We ran LDA on NaLi2SeCl [I4mm, tetragonal] and found that its volume is 20.5 Å^3/atom.
We ran TM on SrNi2Al9 [P6/mmm, hexagonal] and found that its volume is 17.2 Å^3/atom.
We ran r2SCAN on Be2Zn2TeSe3 [Pm, monoclinic] (+2% biaxial strain in the (100) plane) and found that its volume is 21.9 Å^3/atom.
When RbCs2P [Fm-3m, cubic] is calculated with HSE06, the volume is 40.3 Å^3/atom.
We ran r2SCAN on MoPt2-type VPt2 and found that its volume is 14.4 Å^3/atom. When VPt2 (Immm) is measured, the volume is 14.39 Å³/atom (diffraction).
When Mo2GeSi3 [C2, monoclinic] is calculated with MACE-MPA-0 (machine-learned potential), the volume is 13.9 Å^3/atom.
When Hf2Zr3Ga [P4/mmm, tetragonal] is calculated with r2SCAN, the volume is 21.7 Å^3/atom.
We ran r2SCAN on Hf3PbO8 [Immm, orthorhombic] (-2% biaxial strain in the (001) plane) and found that its volume is 12.5 Å^3/atom.
When ZnGa3 [I4/mmm] is calculated with PBEsol, the volume is 16.8 Å^3/atom.
When Fe2Co2Ni3Pt [Fmmm, orthorhombic] is calculated with PBEsol, the volume is 11.3 Å^3/atom.
When InGa3Te2Se2 [R3m] (+0.5% biaxial strain in the (0001) plane) is calculated with r2SCAN+D3(BJ), the volume is 28.7 Å^3/atom.
When alpha-oxygen (O) (at 4.5 GPa) is calculated with sX-LDA, the volume is 11.5 Å^3/atom.
When Ca2CuN2 [C2/m, monoclinic] is calculated with r2SCAN+rVV10, the volume is 15.4 Å^3/atom.
When NaBiSeTe [R3m] is calculated with PET-MAD-S 1.6+D3(BJ) (machine-learned potential), the volume is 29.2 Å^3/atom.
When InSnSb [P3m1, trigonal] (-0.75% uniaxial strain along [0001]) is calculated with LDA, the volume is 27.8 Å^3/atom.
We ran PBEsol on cubic BaNbO3 and found that its volume is 13.5 Å^3/atom. In experiments on it, the volume is 13.18 Å³/atom (diffraction).
We ran PET-OMAD-S (machine-learned potential) on In2GaAs2Sb [P1, triclinic] and found that its volume is 28.2 Å^3/atom.
When CsYBiH [P3m1, trigonal] is calculated with LDA, the volume is 34.7 Å^3/atom.
We ran r2SCAN on CdHg3Te4 [R3m, rhombohedral] (at 0.5 GPa) and found that its volume is 35.0 Å^3/atom.
We ran PBEsol on TiSiC2 [R3m, rhombohedral] (at 4.5 GPa) and found that its volume is 11.3 Å^3/atom.
When KLu2FeO6 [R-3, rhombohedral] is calculated with CHGNet 0.3.0+D3(BJ) (machine-learned potential), the volume is 13.8 Å^3/atom.
We ran PBEsol on TaNi5 [C2/m, monoclinic] and found that its volume is 11.4 Å^3/atom.
When Ta4NiCo [I422] (+1% uniaxial strain along [001]) is calculated with HSE06, the volume is 15.4 Å^3/atom.
We ran HSE06 on YTaAs [I4/mmm, tetragonal] (+1.5% biaxial strain in the (001) plane) and found that its volume is 20.7 Å^3/atom.